First-principles data

Formula; Space group; System; Functional; Remark; Result; measured
PtCu2; Cmcm; -; DFT-r2SCAN; -; average DOS within approximately ±0.2 eV of the Fermi level 0.332 states/eV per atom; -
CdGaSbTe; R3m, #160; -; DFT-PBEsol; -; volume per atom 31.3 Å^3/atom; -
LaTi2Pd2; Fmmm, #69; -; DFT-r2SCAN; -; calculated Eg 0.00 eV; -
BP; R-3m, #166; -; MS2; -; volume per atom 11.6 Å^3/atom; BP (F-43m): volume 11.68 Å³/atom (diffraction)
NaAg2GaCl6; R3; -; PET-OMat-S (machine-learned potential); -; formation energy per atom -1.11 eV per atom; -
ordered IrAsTe0.25Se0.75; R3, #146; -; DFT-PBEsol; -; volume per atom 18.0 Å^3/atom; -
HfFe4Pd; F-43m, #216; -; DFT-r2SCAN; -; "volumetric mass density 10.28 g cm⁻³; ⟨dNN⟩ 2.578 Å; unit-cell parameter a 6.899 Å; mean distance between the hafnium site and the 16 closest atoms 2.892 Å"; -
NbTiSi; P-62m; -; DFT-HSE06; -; volume per atom 15.7 Å^3/atom; -
Sr5CaAg4In2; C2/m; -; DFT-PBEsol; -; bulk modulus 34 GPa; -
SrAg2PbCl6; R-3, #148; uniaxial [1-100] strain of +1.5%; DFT-PBEsol; -; "total energy per atom referenced to zero strain 0.316 meV per atom; uniaxial stress (+ tensile, − compressive) 0.236 GPa"; -
Y2InBiO7; Ama2; -; evGW@r2SCAN; -; calculated Eg 3.38 eV; -
ordered Cd0.5Zn0.5Te; Pmc2_1, #26; under +3% shear between [100] and [001]; DFT-PBEsol; doubtful; static dielectric constant 11.3; -
ordered Al1.5Ga0.5SSe2; Cm, #8; -; vdW-DF3-opt2; doubtful: it includes the strain energy of another functional's geometry; energy of mixing ΔE_mix (reference states: Ga2SSe2 and Al2SSe2, both in space group I41md) 2.122 meV per atom; -
AgAlGeS4; I-4, #82; -; DFT-r2SCAN; -; formation energy per atom -0.71 eV per atom; -
CuAl2-type AgIn2; -; under biaxial strain of -1.5% in the (110) plane; DFT-PBEsol; without LO-TO splitting; top zone-centre optical mode 184 cm⁻¹; -
CaMgSe2; R-3m; -; DFT (LDA); -; calculated Eg (direct) 2.720 eV; -
CdZn5S4Se2; P3m1; -; PET-OMat-S (machine-learned potential); -; formation energy per atom -0.74 eV per atom; -
ordered ZnS0.8Se0.2; R3m, #160; -; DFT-PBEsol; without LO-TO splitting; top zone-centre optical mode 335 cm⁻¹; -
ordered In0.5Al0.5As0.25Sb0.75; Pmm2, #25; -; DFT (LDA); -; bulk modulus 54 GPa; -
Al5N2P3; Imm2, #44; -; DFT-HSE06; -; formation energy per atom -0.82 eV per atom; -
SiO2; C2, #5; -2.4% (010) biaxial strain, out-of-plane dimension fixed; non-SCC DFTB (tight binding); without LO-TO splitting; top zone-centre optical mode 1189 cm⁻¹; unstrained SiO2 (rutile (stishovite), P42/mnm): highest zone-centre phonon 967 cm⁻¹ (Raman scattering)
AgGaTe2O8; C2/m, #12; at the lattice parameters of AgInTe2O8; DFT-r2SCAN; without LO-TO splitting; top zone-centre optical mode 833 cm⁻¹; -
ordered Hf0.5Zr0.5SiAs; P4mm, #99; at the lattice parameters of HfZrGe2As2; vdW-DF-cx; -; calculated Eg 0.00 eV; -
YTeBr; P4/nmm, #129; -; PET-OMat-S+D3(BJ) (machine-learned potential); -; bulk modulus 61 GPa; -